Formula  Symmetry  Case  Method  Remark  Result  observed
Zr4N  Cmce, No. 64  -  LDA  -  near-Fermi-level density of states (DOS, window half-width ≈ 0.2 eV) 0.786 states/eV per atom  -
In4AuAgYb2  Amm2, No. 38  -3% axial strain in the [010] direction  r²SCAN  -  distance from silver to the furthest atom in its first coordination sphere 3.219 angstrom; mean transverse normal strain 1.283 %  -
IrSr6O  P-31m, No. 162  -0.8% axial strain in the [0001] direction  r²SCAN  -  computed band gap 0.00 eV  -
NbY6Se12  R-3, No. 148  -  HSE06  -  computed band gap 0.00 eV  -
Zn2Rh3Sb  P-3m1, No. 164  -1.6% axial strain in the [11-20] direction  LDA  doubtful  E_strained − E_unstrained -0.042 meV per atom  -
WNiO4  P2/c, No. 13  -  r²SCAN  -  largest atomic spin magnetic moment 1.665 μB  ordered moment 2.25 μB (for Ni, by neutron diffraction, on a single crystal)
ZnCu2SiSSe3  P1, No. 1  -  PBEsol  -  energy measured from that of the Cm ordering with an unlike-pair fraction of 67% -5.316 meV per atom  -
Pd2Co4Fe2Mn  P3m1, No. 156  -  PBEsol  -  lattice parameter along the a axis 2.553 angstrom; lattice parameter c 18.54 angstrom; D_calc 9.762 g/cm3; nearest-neighbor distance averaged over all atoms 2.463 angstrom  -